Ti3Mg2 [R-3m] by EAM (force field) -> C44 22.28 GPa, isotropic Poisson ratio (VRH) 0.407, polycrystalline P-wave velocity 6.447 km/s, transverse sound velocity vt of the polycrystalline aggregate 2.554 km/s, ΘD (elastic) 320.8 K
TaTiMoS6 [P3m1] by r²SCAN+D3(BJ) (remark: without LO-TO splitting) -> ω_max(Γ) 449 cm^-1
Pt2NiPdSi2 [P-4m2] by HSEsol+SOC -> calculated band gap Eg 0.00 eV
InGa2Al2As5 [I-4m2], -3% uniaxial strain along [110] by HSE06 hybrid DFT -> calculated band gap Eg 1.38 eV
Ca2Cd3Se4Te [Cm], +1.5% uniaxial strain along [100] by HSE06 hybrid DFT -> longest Cd–neighbour distance in the first coordination sphere 3.067 Å, average transverse strain -0.413 %
CuPO2 [I-42d] by optB88-vdW -> mean atomic volume 12.1 A^3/atom
RbNaTeI6 [P312] by DFT-LDA -> mean atomic volume 42.9 A^3/atom
La2YGa [P4/mmm], on the lattice of La2YSn by HSE12+SOC -> calculated band gap Eg 0.00 eV
YAgAl [P-6m2] by rSCAN (remark: doubtful: it includes the strain energy of another functional's geometry) -> formation energy per atom -0.47 eV per atom
alpha-Ga2O3 [R-3c], -2.4% biaxial strain in the (10-10) plane by DFT (PBEsol) -> lowest optical-branch frequency at the BZ center (negative for an imaginary mode) 158.1 cm^-1, average ε∞ 4.366, static refractive index n(0) averaged over directions 2.089; vs measured: Ga2O3 (R-3c): refractive index 2.01 (film, 269 nm, at 633 nm, spectroscopic ellipsometry); unstrained Ga2O3 (α, corundum, R-3c): electronic permittivity 3.69
Zr6InZn [Pm-3] by DFT (PBEsol) -> lowest optical-branch frequency at the BZ center (negative for an imaginary mode) 107.9 cm^-1, e-ph coupling constant 0.226, electronic MFP λe (T = 300 K) 9.571 nm
InBiO4 [P2/c] by DFT (PBEsol) -> mean atomic volume 13.1 A^3/atom
CdSrBiAsO6 [R3] by DFT (PBEsol) -> lowest optical-branch frequency at the BZ center (negative for an imaginary mode) 93.24 cm^-1
Sr2AgMg [Amm2] by PET-OMAD-S (machine-learned potential) -> lowest optical-branch frequency at the BZ center (negative for an imaginary mode) 72.10 cm^-1
fluorite-type PtSn2, +1.2% biaxial strain in the (110) plane by DFT (PBEsol) -> D(E) averaged from about 0.2 eV below to about 0.2 eV above EF 0.357 states/eV per atom, mean magnitude of the group velocity on the Fermi surface 8.628 10⁵ m/s, ΔE vs. the undeformed cell 2.837 meV/atom, direction-averaged in-plane stress σip (positive for tension) 1.683 GPa
GaAlB3N5 [R3m] by SevenNet-l3i5 (machine-learned potential) -> mean atomic volume 7.9 A^3/atom